## tetragonal Zn$_{2}$AsI [I-42d], lithium substituting for zinc (LiZn)
r2SCAN+rVV10, against HSE06's band edges results
defect's acceptor level, above the valence-band top: 0.70 eV
defect's deepest level, from the nearer band edge: 0.70 eV
peak energy of the acceptor's emission: 1.12 eV
defect's classical barrier to capture: 0.66 eV

## hexagonal potassium tungsten oxide (KWO$_{3}$) [P6$_{3}$/mmc]
r2SCAN+rVV10 results
density: 7.00 g/cm³
energy above competing phases: 67 meV/atom
cohesive energy: 5.90 eV/atom
states at Fermi level: 0.17 per eV per atom

## ZrCoZn2 [I4/mmm]
r2SCAN meta-GGA results
volume: 14.9 Å³/atom

## cubic magnesium zinc telluride (MgZn$_{3}$Te$_{4}$) [P-43m]
HSE06 hybrid DFT results
calculated band gap: 2.37 eV
measured: MgZn3Te4 (alloy, F-43m): band gap 2.4 eV (UV-vis-NIR transmittance)

## triclinic Bi$_{8}$Ge$_{6}$O$_{25}$ [P1]
derived from HSE06, and from the study of self-trapping (r2SCAN, with the carrier's self-interaction removed), with any spin-orbit correction results
calculated band gap, with any spin-orbit shift, less the depth of the self-trapped hole's level: 1.44 eV

## orthorhombic Th$_{2}$Co$_{2}$In intermetallic [Immm], (001) face
RPBE results
adsorption energy of whole N2 in RPBE: -0.82 eV

## orthorhombic beryllium gallium aluminum oxide (BeGaAlO$_{4}$) [Imma], fluorine interstitial (F$_{i}$)
r2SCAN, against HSE06's band edges results
defect's donor level, below the conduction-band bottom: 4.37 eV
defect's deepest level, from the nearer band edge: 2.43 eV
defect's acceptor level, above the valence-band top: 2.43 eV

## orthorhombic MnCo intermetallic [Cmmm]
RPBE results
remark: on (010)
potential of zero charge in RPBE: -1.16 V
double layer's capacitance in RPBE: 20.1 μF/cm²